compound & symmetry & case & theory & remark & result & lab value \\
\hline
AsNO & I212121 & - & r2SCAN meta-GGA & without LO-TO splitting & top zone-centre optical mode 991 cm-1 & - \\
magnesium copper selenide MgCu2Se2 & P-3m1 & - & GW (G₀W₀@HSE06) & - & calculated band gap 1.43 eV & - \\
PdNiGe & P4/nmm & -0.75% biaxial strain in the (110) plane & r2SCAN meta-GGA & - & lattice parameter a 3.608 Å; c-axis length 6.167 Å; density ρ 9.834 g cm⁻³; ⟨d_NN⟩ 2.381 Å; shortest Pd–X distance (X in the first shell) 2.445 Å; first-shell Pd bond distance (max.) 3.100 Å & unstrained PdNiGe (PbFCl type, P4/nmm): a = 3.595, c = 6.272 Å (X-ray diffraction), density = 9.74 g/cm³ (X-ray density, X-ray diffraction) \\
Mg3Rh2Cu & P4/mmm & - & rSCAN & - & density of states within about 0.2 eV of the Fermi energy 0.321 states/eV per atom & - \\
GePb2Te3 & P-3m1 & at 2 GPa & CAM-B3LYP & - & calculated band gap 3.21 eV & - \\
barium zirconium nitride BaZrN2 & I-42d & - & HSE06 hybrid DFT & - & calculated direct gap E_g,dir 3.158 eV & BaZrN2 (P4/nmm): smallest direct gap = 1.99 eV (298 K, diffuse reflectance) \\
Ni2Ag3 intermetallic & R-3m & - & HISS & - & density of states within about 0.2 eV of the Fermi energy 0.244 states/eV per atom; spin polarization P close to the Fermi level -12.37 % & - \\
CdSiPSb & I212121 & - & DFT (PBEsol) & - & bulk modulus K 63 GPa & - \\